With DFT-PBEsol, we obtain for Sr3SnTi2O9 [No. 65] (+2.4% biaxial strain in the (001) plane) a unit-cell parameter a of 5.718 Å, a lattice parameter b of 17.16 Å, a unit-cell parameter c of 3.910 Å, a ρ of 5.377 g/cm^3, a mean NN distance of 2.120 Å and a shortest center-to-vertex distance in the Ti coordination polyhedron of 1.956 Å. Calculations on Sn4S2Se3Te3 [No. 156] with r²SCAN+rVV10 yield a DOS within ~0.4 eV of EF of 0.211 states/eV per atom. Calculations on Co3Ni [No. 10] (+0.5% uniaxial strain along [001]) with DFT-PBEsol yield a distance from Ni to its farthest first-shell neighbor of 2.464 Å and a mean ε_trans of -0.111 %. With PBE+D3(BJ), we obtain for CuSnO2 [No. 107] a ΔEf of -0.88 eV atom⁻¹. Calculations on TiVCo2Si2 [P21/m] (-2% biaxial strain in the (001) plane) with DFT (LDA) yield an average volume per atom of 11.6 Å^3/atom. Calculations on Li2TaNbO6 [No. 146] with HSE06+D3(BJ) yield a calculated direct band gap of 5.055 eV. Calculations on CaCo3Ti4O12 [Im-3] with PBE+U yield a largest local magnetic moment (spin contribution) of 2.700 Bohr magnetons. When it is measured, the ordered moment is 3.76 μB (for Co, 1.6 K, neutron powder diffraction). Calculations on In3Al2NAs4 [No. 160] with DFT-PBEsol yield a unit-cell parameter a of 4.027 Å, a unit-cell parameter c of 49.86 Å, a ρ of 5.066 g/cm^3 and a mean NN distance of 2.409 Å.